| compound | space group | system | observed | theory | result |
|---|---|---|---|---|---|
| Al6 Ba4 O16 W1 | No. 119 | - | - | r²SCAN | density 4.21 g/cc; energy above the lowest-energy combination of other phases 10 meV atom⁻¹; cohesive energy of the solid 6.29 eV/atom |
| Hf3 N16 Sc8 Ti4 Zn1 | No. 160 | - | - | r²SCAN | elastic shear modulus 175 GPa; Young's modulus of elasticity 421 GPa |
| Fe1 Mn1 Ni6 | No. 187 | - | - | r²SCAN | largest site-resolved magnetic moment 3.52 μ_B; magnetic polarization J 1.45 T; abs(P(E_F)) 39 %; magnetic energy difference ΔE = E_other − E_FM (lowest-energy other order) 89 meV per magnetic atom |
| Cu1 Ge1 Ir3 Na1 Sb2 Sn1 Ta3 | No. 160 | - | - | r²SCAN | ΔH_f -0.45 eV/atom |
| A-type Gd2O3 | - | - | Gd2O3 (Ia-3): volume 15.70 Å³/atom (diffraction) | r²SCAN | mean atomic volume 14.2 A^3/atom |
| Bi2 Li6 Sr1 Te1 | No. 160 | - | - | HSE06+D3 | mean atomic volume 20.4 A^3/atom |
| N2 Sr1 Zr1 | No. 166 | - | - | HSE06 | calculated minimum direct band gap 1.72 eV; density 5.95 g/cc; energy above the lowest-energy combination of other phases 11 meV atom⁻¹ |
| HgCdZn | I4mm | - | - | r²SCAN | elastic shear modulus 11 GPa; Young's modulus of elasticity 32 GPa |
| BiGaGe2Te6 | R3 | temperature: 300 | - | Boltzmann equation in r²SCAN+rVV10 | average lattice thermal conductivity at room temperature from the Boltzmann transport equation with r2SCAN 1.15 W/mK; κ_lat along the lowest-conductivity axis (T = 300 K, BTE, r²SCAN) 0.53 W/mK; ratio of κ_L in the most conductive direction to that in the least conductive at room temperature (Boltzmann transport, r²SCAN) 2.75; mean phonon Γ/ω at room temperature (r2SCAN BTE) 4.20 %; fraction of the phonon thermal conductivity carried by interband tunneling at room temperature (r2SCAN BTE) 10.00 % |
| Lu1 Mn2 Pb1 Te8 | No. 99 | wavelength: 633, thickness: 10 | - | PBEsol | CIE b* -9; chroma 9; solar absorptivity of a planar surface 47 %; daylight transmittance at a film thickness of 10 nm 44 %; energy width of the hyperbolic regime 1.26 eV; reflectance difference between polarizations at 633 nm 7 points |
| Cu11 Pd2 Zn7 | No. 123 | (100) face | - | r²SCAN | surface energy per unit area 1.55 J m⁻² |
| As4 S4 | No. 15 | temperature: 600, bands: hse06, doping: 21 | - | Boltzmann transport at a constant relaxation time (r²SCAN's bands fitted to HSE06's, with spin-orbit coupling) | thermoelectric power for 10²¹ holes/cm³ at 600 K assuming a constant relaxation time 106 μV/K; hole transport effective mass at 600 K and a carrier density of 10²¹ cm⁻³ 1.71 m0; p-type Fermi surface complexity factor N_v*K* (10²¹ cm⁻³, 600 K) 1.2; maximum p-type power factor at 600 K (τ = 10 fs) 19.7 μW/(cm K²); best-axis power factor S²σ at optimal hole doping at 600 K for a relaxation time of 10 fs 47.1 μW/(cm K²); p-type power factor anisotropy at 600 K (best-axis peak over worst-axis value at the same doping) 7.3 |